- AlGaInSb$_3$ (Imm2), biaxial ε$_∥$ = +1%, (100) plane: PBEsol (remark: doubtful: the gap is so narrow that the bands may be crossed or inverted) calculated lowest direct bandgap 0.058 eV
- orthorhombic ZnSiN2 (Pna21), -2% biaxial strain in the (010) plane: PBE largest N–ligand distance in the first coordination shell 1.754 Å, strain along the (010) plane normal 1.482 %
- fcc Al, external pressure of 8 GPa: revTPSS calculated VBM–CBM gap 0.00 eV; vs experiment: Al (Fm-3m) at ambient pressure: band gap = 0 eV (a metal, no gap)
- ordered Cd$_{0.2}$Zn$_{0.8}$Te (I$\bar{4}$m2): r2SCAN harmonic mean of the directional hole effective masses 0.223 m_0
- SnTiS$_4$ (I$\bar{4}$), uniaxial strain ε = +3% along [001]: LDA elastic strain energy 1.751 meV per atom, uniaxial normal stress (compression negative) 0.836 GPa
- L10 PdMn: PBEsol (remark: not the ground state) magnetization M 2.22 μB per atom
- AlGaMgSe$_4$ (I$\bar{4}$): PBEsol lowest q = 0 optical phonon frequency ν$_{opt}$ (minus sign if imaginary) 76.85 cm^-1, average ε$_∞$ 6.220, long-wavelength refractive index n$_∞$ averaged over polarisation directions 2.494, linear birefringence (e-ray index minus o-ray index) 0.060
- layered hexagonal ScN, initially P63/mmc: PET-OMat-S+D3(BJ) (machine-learned potential) bulk modulus B 165 GPa; vs experiment: ScN (Fm-3m): bulk modulus = 221 GPa (powder, synchrotron XRD in a diamond anvil cell to 53.9 GPa)
- Cs2AlGaS4 (C2), +1.2% biaxial strain in the (001) plane: PET-OMat-S (machine-learned potential) elastic strain energy 0.638 meV per atom, mean biaxial stress (tension positive) 0.251 GPa
- ordered GeS$_{0.5}$Se$_{0.5}$ (Pmm2): PBE lowest q = 0 optical phonon frequency ν$_{opt}$ (minus sign if imaginary) -97.41 cm^-1
- NbBiC$_2$ (P6$_3$mc): PBE+D3(BJ) calculated VBM–CBM gap 0.31 eV
- GeSnSSe (R3m), external pressure of 8 GPa: r2SCAN cell volume per atom 21.0 A^3/atom